{"formula": "Al2PAs", "sg": "Cm, No. 8", "xc": "PET-MAD-S 1.6 (machine-learned potential)", "lowest optical phonon at the zone centre (negative if imaginary) [cm⁻¹]": 83.17}
{"formula": "SnZn2O3", "sg": "Imm2, No. 44", "xc": "DFT (PBE)", "volume [Å³ per atom]": 14}
{"formula": "β-cristobalite SiO2", "sg": "I-42d", "xc": "r2SCAN meta-GGA", "volume [Å³ per atom]": 15, "experimental value": "SiO2 (P3221): volume 13.03 Å³/atom (diffraction)"}
{"formula": "K4SnS4", "sg": "P-43m, No. 215", "case": "+1.5% biaxial strain in the (001) plane", "xc": "PBE0@PBE", "calculated smallest direct gap [eV]": 3.555}
{"formula": "FeCoO4", "case": "two-dimensional structure, +1% biaxial strain in its plane", "xc": "DFT (PBEsol)", "density of states within about 0.2 eV of the Fermi level [states/eV per atom]": 0.615, "spin polarisation near the Fermi level [%]": -82.47, "largest spin moment on one atom [μB]": 1.896, "energy relative to the unstrained cell [meV/atom]": 2.089, "mean in-plane stress, positive in tension [N/m]": 1.502}
{"formula": "HfCl4", "sg": "P2/c, No. 13", "case": "+1.5% biaxial strain in the (001) plane", "xc": "PBE+D3(BJ)", "energy relative to the unstrained cell [meV/atom]": 0.304, "mean in-plane stress, positive in tension [GPa]": 0.262}
{"formula": "SrHfO3", "sg": "P4mm", "xc": "GW (G0W0 from PBEsol)", "calculated band gap [eV]": 5.6, "experimental value": "SrHfO3 (cubic perovskite, Pm-3m): band gap 6.1 eV"}
{"formula": "TiNb2N3", "sg": "P-3m1, No. 164", "xc": "MACE-MPA-0 (machine-learned potential)", "shear modulus (Hill average) [GPa]": 112.9, "Young's modulus (Hill average) [GPa]": 300.8, "elastic constant C11 [GPa]": 470.4, "elastic constant C12 [GPa]": 198.9, "elastic constant C13 [GPa]": 258.7, "elastic constant C33 [GPa]": 337.9}
{"formula": "Sr2AlNbO6", "sg": "P4/mmm, No. 123", "case": "-3% biaxial strain in the (100) plane, other dimensions held", "xc": "r2SCAN meta-GGA", "remark": "doubtful", "electron effective mass [electron masses]": 0.42}
{"formula": "PbZrO3", "sg": "Amm2, No. 38", "case": "+3.38% shear strain between [001] and [010]", "xc": "DFT (PBE)", "energy relative to the unstrained cell [meV/atom]": 1.422, "shear stress [GPa]": 0.898}
{"formula": "YLuSi2O7", "sg": "C2, No. 5", "case": "at 1.5 GPa", "xc": "DFT (PBEsol)", "lowest optical phonon at the zone centre (negative if imaginary) [cm⁻¹]": 99.47, "mean electronic relative permittivity": 3.307, "long-wavelength refractive index (mean over directions)": 1.819}
{"formula": "LaLuSc2O6", "sg": "I-42m, No. 121", "xc": "r2SCAN meta-GGA", "volume [Å³ per atom]": 13}
{"formula": "TaMo", "sg": "R-3m", "xc": "DFT (PBE)", "volume [Å³ per atom]": 17}
{"formula": "PbCdTe2", "sg": "P3m1, No. 156", "xc": "DFT (PBEsol)", "volume [Å³ per atom]": 39}
{"formula": "Ga2AlN2P", "sg": "P3m1, No. 156", "case": "+0.75% biaxial strain in the (0001) plane", "xc": "DFT (PBE)", "volume [Å³ per atom]": 14}
{"formula": "Pb5ZnS5Se", "sg": "P2, No. 3", "xc": "DFT (PBEsol)", "remark": "doubtful", "electron effective mass [electron masses]": 0.20}
{"formula": "Li4CaB2O6", "sg": "Pnnm, No. 58", "case": "+1.5% biaxial strain in the (100) plane", "xc": "DFT (PBE)", "lattice constant a [Å]": 8.039, "lattice constant b [Å]": 9.458, "lattice constant c [Å]": 3.558, "density [g/cm³]": 2.277, "mean distance to the nearest neighbour [Å]": 1.653, "shortest distance from Ca to its first shell of neighbours [Å]": 2.358, "experimental value": "Li4CaB2O6 (Pnnm): a = 8.095 Å (powder, diffraction, on the paper's own axes)"}
{"formula": "CdHg3Zn2Se6", "sg": "P3m1, No. 156", "xc": "SevenNet-l3i5 (machine-learned potential)", "elastic constant C44 [GPa]": 12.48, "Poisson's ratio (Hill average)": 0.359, "longitudinal speed of sound in a polycrystal [km/s]": 3.174, "transverse speed of sound in a polycrystal [km/s]": 1.486, "elastic Debye temperature [K]": 163.5}
{"formula": "Ga5AlN6", "sg": "P31m, No. 157", "case": "+1.5% biaxial strain in the (0001) plane, other dimensions held", "xc": "HSE06@PBE", "calculated band gap [eV]": 3.1}
{"formula": "Cd6S3Se2Te", "sg": "P31m, No. 157", "case": "-1.5% uniaxial strain along [1-100]", "xc": "PET-OMAD-S (machine-learned potential)", "energy relative to the unstrained cell [meV/atom]": 0.897, "uniaxial stress, positive in tension [GPa]": -0.686}
{"formula": "In3SbP2", "sg": "I-4m2, No. 119", "case": "-1.5% biaxial strain in the (110) plane, other dimensions held", "xc": "DFT (PBE)", "calculated band gap [eV]": 0.0}
{"formula": "Cd2HgF6", "sg": "P-3m1", "xc": "GW (G0W0 from PBEsol)", "calculated band gap [eV]": 4.0}
{"formula": "TiSnS4", "sg": "P-6m2, No. 187", "case": "on the lattice of WSnS4", "xc": "optB88-vdW", "calculated band gap [eV]": 0.0}
{"formula": "Eu2Y3Co5Ga", "sg": "Cmcm, No. 63", "xc": "PBE+U", "formation energy [eV per atom]": -0.1}
{"formula": "LaRu2Si2", "sg": "I4/mmm, No. 139", "xc": "DFT (PBEsol)", "remark": "without LO-TO splitting", "highest zone-center phonon [cm⁻¹]": 399}
{"formula": "CoNi7Al8", "sg": "Pmmm, No. 47", "case": "+0.5% biaxial strain in the (001) plane", "xc": "DFT (PBEsol)", "density of states within about 0.4 eV of the Fermi level [states/eV per atom]": 0.479, "spin polarisation near the Fermi level [%]": -2.36, "largest spin moment on one atom [μB]": 0.407}
{"formula": "zinc-blende AlP", "sg": "F-43m", "case": "+2.25% biaxial strain in the (001) plane", "xc": "RPBE", "energy relative to the unstrained cell [meV/atom]": 8.019, "mean in-plane stress, positive in tension [GPa]": 2.659}
{"formula": "FeNiB2", "sg": "Amm2, No. 38", "case": "+1.5% shear strain between [001] and [010]", "xc": "WC", "calculated band gap [eV]": 0.0}
{"formula": "rock-salt ScN", "sg": "Fm-3m", "xc": "DFT-LDA", "volume [Å³ per atom]": 11, "experimental value": "volume 10.94 Å³/atom (diffraction)"}
{"formula": "InCl", "case": "two-dimensional structure", "xc": "HSE06@PBE", "electron affinity [eV]": 2.2}
{"formula": "Ga6AlAs6Sb", "sg": "Cm, No. 8", "xc": "GFN1-xTB (tight binding)", "volume [Å³ per atom]": 24}
{"formula": "InGaO3", "sg": "R32, No. 155", "xc": "DFT (PBEsol)", "formation energy [eV per atom]": -1.8}